{"formula": "calcium rhenium fluoride (CaReF6)", "sg": "R-3", "case": "+2% biaxial strain in the (11-20) plane, other dimensions held", "xc": "hybrid DFT (HSE06)", "largest spin moment on one atom [μB]": 1.820, "energy relative to the unstrained cell [meV/atom]": 3.340, "mean in-plane stress, positive in tension [GPa]": 1.996}
{"formula": "strontium platinum antimonide (SrPtSb)", "sg": "P-6m2", "xc": "DFT (r2SCAN)", "electrons' mean free path at 300 K [nm]": 6.367}
{"formula": "VPd7 intermetallic", "sg": "I4/mmm", "xc": "r2SCAN+rVV10", "computed band gap [eV]": 0.00}
{"formula": "indium gallium telluride (InGaTe2)", "sg": "P4/mmm", "xc": "MACE-MPA-0 (machine-learned potential)", "volume [Å³/atom]": 28.5}
{"formula": "Fe2Ni intermetallic", "sg": "C2/m", "xc": "DFT-PBEsol", "density of states within about 0.4 eV of the Fermi level [states/eV per atom]": 1.217, "spin polarisation near the Fermi level [%]": -60.31, "highest zone-centre vibration of the computed cell [cm⁻¹]": 295.0, "largest spin moment on one atom [μB]": 2.613}
{"formula": "Pb5SnS5Te", "sg": "P3m1", "xc": "rVV10", "remark": "without LO-TO splitting", "highest zone-center phonon frequency [cm-1]": 231}
{"formula": "TlSe-type KInS2", "experiment": "KInS2 (C2/c): volume = 27.91 Å³/atom (diffraction)", "xc": "DFT-PBEsol", "volume [Å³/atom]": 24.7}
{"formula": "Si3Ge3N8", "sg": "R-3m", "xc": "DFT-PBEsol", "static dielectric constant": 13.4}